First-principles data

compound; symmetry; system; theory; remark; result; lab value
trigonal TaNb3V2C3; P3m1, no. 156; -; r2SCAN+rVV10+SOC; -; electronic DOS in a window of about ±0.2 eV centered on the Fermi energy 0.374 states/eV per atom; -
rhombohedral Hf2CS; R-3m, no. 166; -; DFT (r2SCAN); doubtful; "intraband plasma frequency ω_p (E ∥ c) 1.474 eV; mean ρ_0 × λ over crystal directions 24.57 10⁻¹⁶ Ω m²; product of resistivity and electron mean free path along the c direction 90.58 10⁻¹⁶ Ω m²"; -
orthorhombic InGaS3; Cmc21, no. 36; -3% uniaxial strain along [100]; r2SCAN+D3(BJ); -; "lattice parameter a 3.649 Å; b-axis length 19.48 Å; unit-cell edge length c 6.191 Å; mass density 4.237 g cm⁻³; mean distance to the closest neighbouring atom 2.320 Å; shortest S–neighbor distance in the first coordination shell 2.230 Å"; InGaS3 (Cmc21): a = 3.811, b = 19.06, c = 6.194 Å (on the paper's own axes)
trigonal Cd5ZnSe4Te2; P3m1, no. 156; -; DFT (r2SCAN); -; E_f -0.67 eV/atom; -
GaIn4N5; I-4m2; -; PET-MAD-S 1.6 (machine-learned potential); -; "stiffness matrix element C44 90.49 GPa; Poisson's ratio (Hill) 0.316; estimated Vickers hardness (empirical correlation) 9.280 GPa; aggregate compressional wave velocity V_P 5.801 km/s; polycrystalline transverse sound velocity 3.011 km/s; Debye temperature derived from elastic moduli 409.8 K"; -
GeSiO4; I41md; -2% uniaxial strain along [110]; DFT-PBEsol; -; volume per atom 8.6 Å^3/atom; -
orthorhombic Co2InB2; Cmmm, no. 65; -; vdW-DF; -; electronic DOS in a window of about ±0.4 eV centered on the Fermi energy 0.528 states/eV per atom; -
tetragonal KHgF; P4/nmm, no. 129; -; B3PW91; -; calculated lowest direct bandgap 2.751 eV; -